When BaSb2O6 (P-31m) is measured, the volume is 15.59 Å³/atom (294 K, diffraction). When BaSb2O6 [P-31m, No. 162] is calculated with DFT-HSE06, the cell volume per atom is 15.8 A^3/atom.

We ran r2SCAN+rVV10 on ordered Cs3TeBr0.5Cl0.5 [P4mm, No. 99] and found that its cell volume per atom is 49.5 A^3/atom.

When Ta3ReOs4B2 [P4/mbm, No. 127] is calculated with DFT-PBE, the calculated electronic band gap is 0.00 eV.

We ran DFT-r2SCAN on GeAs2Te4 [R-3m, No. 166] and found that its cell volume per atom is 28.6 A^3/atom.

We ran DFT-PBE on Li2SiO3 [Cmc21, No. 36] and found that its shear modulus is 51 GPa and its tensile modulus is 125 GPa.

We ran DFT-r2SCAN on BaPtF6 [R-3] and found that its volumetric mass density is 6.51 g/cm^3, its decomposition energy ΔEd (compound minus competing phases) is -207 meV atom⁻¹ and its cohesive energy of the solid is 4.30 eV/atom.

We ran DFT-PBE on PaUW2B6 [P-6m2] and found that its net spin moment is 0.00 μB per atom.

When Li2VTe2O9 [P-1, No. 2] is calculated with r2SCAN+U, the cell volume per atom is 12.0 A^3/atom.